Calculated properties

crystal; space group; case; method; result; measured
ScTi9N9; P-1; -; r2SCAN; "G 171 GPa; Young's modulus 420 GPa"; -
Co2Ge3 (0 1 0); C2/c; -; r2SCAN; surface energy γ 1.09 J/m^2; -
Sc2GaAlO6; P31m; -; HSE06+D3; formation energy per atom -3.22 eV per atom; -
Li5CuO4; C2/m; -; r2SCAN; total magnetic moment per atom 0.00 μB per atom; -
CuTi15O32; C2/m; -; r2SCANh; calculated VBM–CBM gap 0.00 eV; -
InSn3; I-42d; -; r2SCAN+rVV10; total magnetic moment per atom 0.00 μB per atom; -
BiRh3Te2 (3 1 1); Cmcm; -; r2SCAN+rVV10; surface energy γ 0.83 J/m^2; -
Nb2Au2C; P-3m1; -; r2SCAN; "calculated density 12.60 g/cm^3; energy of cohesion 5.83 eV per atom; density of states at the Fermi level 0.359 per eV per atom"; -
SnWO4; P213; -; PBEsol; formation energy per atom -1.89 eV per atom; SnWO4 (phase not stated): formation enthalpy = -1163 kJ/mol, or -2.009 eV/atom (298 K)
Ni2TiGe; P6_3/mmc; -; r2SCAN; "G 87 GPa; Young's modulus 226 GPa"; -
Ni2PtSi6; Immm; (132) surface, no spin; LDA; electron work function 4.91 eV; -
Li4RhH4; I4/m; -; PBEsol; V/N 8.7 Å³/atom; volume = 9.18 Å³/atom (diffraction)
Rb2Ni2(SO4)3; P213; -; r2SCAN+U; "G 41 GPa; Young's modulus 103 GPa"; -
LaY12Zr2MoO24; R-3; -; r2SCAN; B0 149 GPa; -
NaCuAl2Si; P4/nmm; -; r2SCAN; "calculated density 3.22 g/cm^3; energy of cohesion 3.45 eV per atom; density of states at the Fermi level 0.37 per eV per atom"; -
Na7Ca3Mo6O25; P-6; -; r2SCAN+U; formation energy per atom -2.26 eV per atom; -
Na3Cd2SbO6; C2/m; -; r2SCAN; "calculated density 5.64 g/cm^3; formation energy ΔEcp relative to the most competing phases -34 meV per atom; energy of cohesion 3.75 eV per atom"; -
LaAlN2 (1 1 0); P4/nmm; -; r2SCAN+rVV10; ionization energy 4.71 eV; -
CsZr6Te2; I4/mmm; -; PBEsol; "calculated density 6.77 g/cm^3; formation energy ΔEcp relative to the most competing phases 71 meV per atom; density of states at the Fermi level 1.15 per eV per atom"; -
Li3Mo4O8; P2; -; r2SCAN+U; formation energy per atom -2.00 eV per atom; -
Gd2YO3ClF2; P-3m1; -; r2SCAN+rVV10; V/N 15.5 Å³/atom; -
CuAl3P2Se2; Pmc2_1; carriers: holes; HSE06 with spin-orbit coupling where it matters, averaged at 300 K, over all directions; HSE06 mean hole effective mass mh* 0.86 m_e; -
In8Ga3N11; P21; -; r2SCAN; "donor level depth EC − ED (hydrogenic model) 5.6 meV; donor Bohr radius 100.3 Å; static relative permittivity εr screening a point charge 12.8"; -
HgBeF4; I4_1/amd; -; HSE06; "calculated minimum direct band gap 5.19 eV; calculated band gap including spin-orbit coupling 4.93 eV"; -
Mg17V6O32; R-3m; -; HSE06; V/N 10.7 Å³/atom; -
HfTaB3 (1 3 1); Cmcm; -; r2SCAN; electron work function 4.27 eV; -
cadmium cyanamide (CdCN2); R-3m; -; r2SCAN+rVV10; V/N 13.0 Å³/atom; volume = 13.10 Å³/atom (diffraction)
Y2Ti3O9; Pnma; -; HSE06; "calculated minimum direct band gap 3.85 eV; calculated band gap including spin-orbit coupling 3.85 eV"; -
LaYGe2O7; Imma; neutral O vacancy; r2SCAN; change in total cell magnetization due to one vacancy 0.00 μ_B; -
Co3WN4 (0 1 0); Pmn2_1; -; r2SCAN; surface energy γ 1.03 J/m^2; -
Ni5Al2O8; Immm; -; r2SCAN+U; formation energy per atom -1.89 eV per atom; -
Li2NiZnAs2; P-4m2; -; r2SCAN+rVV10; "calculated density 5.11 g/cm^3; energy of cohesion 3.10 eV per atom; density of states at the Fermi level 0.383 per eV per atom"; -